Computed values

formula; space group; case; theory; remark; result; measured
Ge₃Y₅; #193; Sc_Y center (8-fold site), 1 in 20; r²SCAN; -; density of states within about 0.4 eV of the Fermi level 0.542 states/eV per atom; -
F₃IO; #19; -; r2SCANh; -; "computed widest gap near the Fermi level 4.760 eV; computed gap between filled and empty levels 4.760 eV"; -
MoCuAl2; P4/mmm; neutral Cu vacancy, 32-atom cell; HSE06; -; "density of states within about 0.4 eV of the Fermi level 0.263 states/eV per atom; spin polarisation near the Fermi level 34.82 %; largest spin moment on one atom 0.665 μB"; -
TiTaSb; I4/mmm; -; HSE06; -; density of states within about 0.4 eV of the Fermi level 0.453 states/eV per atom; -
IrLa₄O₇; #12; Ba_La center (8-fold site), 1 in 12; r2SCAN+SOC; doubtful: it includes the strain energy of another functional's geometry; substitution energy 3.04 eV; -
AgInSeTe; #160; I_Te center, 1 in 7; HSE06; -; density of states within about 0.4 eV of the Fermi level 0.173 states/eV per atom; -
LaNbO₄; #36; -; HSE06; -; computed smallest direct gap 4.793 eV; LaNbO4 (monoclinic fergusonite, C2/c): band gap = 4.35 eV (powder, UV-vis diffuse reflectance)
ordered In₀.₅Ga₀.₅AlO₃; #148; Cd_In center, 1 in 4; r2SCAN+rVV10; -; "net spin moment of the cell 1 μB; largest spin moment on one atom 0.117 μB"; -
MoNb; #227; (3 1 1) slab, 7.7 Å film; HSE06; -; work function 3.87 eV; -
Cu₂SeSiTe₂; #36; -; r²SCAN; -; formation energy -0.16 eV/atom; -
bcc Ta; -; -; LDA; -; density of states within about 0.4 eV of the Fermi level 1.317 states/eV per atom; -
CrMo₂W; #123; (1 1 0) slab, 6.5 Å film; MS-PBEl; -; work function 4.63 eV; -
Al₆Fe; #63; Si_Al center (site 1 of 3), 1 in 24; HISS; -; density of states within about 0.4 eV of the Fermi level 0.223 states/eV per atom; -
AlSr₂Te₄; #11; -; r²SCAN; -; mean distance from Al to its 4 nearest neighbours 2.609 Å; -
ordered Cd₀.₇₅Hg₀.₂₅Te; #156; (112̄0) slab, 6.9 Å film; r²SCAN; -; electron affinity 3.67 eV; -
CoHf₄Zn; #123; -; SevenNet-0 (machine-learned potential); -; "shear modulus (Hill average) 10.74 GPa; Young's modulus (Hill average) 31.26 GPa; elastic constant C11 127.3 GPa; elastic constant C12 119.3 GPa; elastic constant C13 105.2 GPa; elastic constant C33 127.8 GPa"; -
Mn6Co5Pt; Immm; -; HISS; -; magnetic moment 2.58 μB/atom; -
AlB2-type VB2; P6/mmm; (10-11) surface, 11.7 Å film; mBEEF; -; density of states within about 0.2 eV of the Fermi level 0.349 states/eV per atom; -
AlSe; #186; sheet, 4 layers; r2SCAN+D3(BJ); -; "mean distance to the nearest neighbour 2.442 Å; height between the outermost atoms 29.46 Å; mean spacing of the layers 8.201 Å"; -
LuWO4Cl; P-1; Te substituting for Cl, 1 in 4; HSE06; doubtful; computed widest gap near the Fermi level 1.757 eV; -
C₄CaO₄; #141; (1 1 0) slab, 4.9 Å film; HISS; -; computed smallest direct gap 6.041 eV; -
Nb₃Ru; -; (010) film, about 9 Å thick ({110} on the underlying cubic axes), with V for the outermost Nb; GGA-PBEsol; -; work function 4.40 eV; -
ordered Ta₁.₅Nb₀.₅V₃Si₃; #38; -; optB88-vdW; doubtful: it includes the strain energy of another functional's geometry; formation energy -0.50 eV/atom; -
CCoMgNi₂; #123; Mg_Co (q = 0) center, 30-atom cell, from the pure elements; MACE-MPA-0 (machine-learned potential); -; formation energy 0.75 eV; -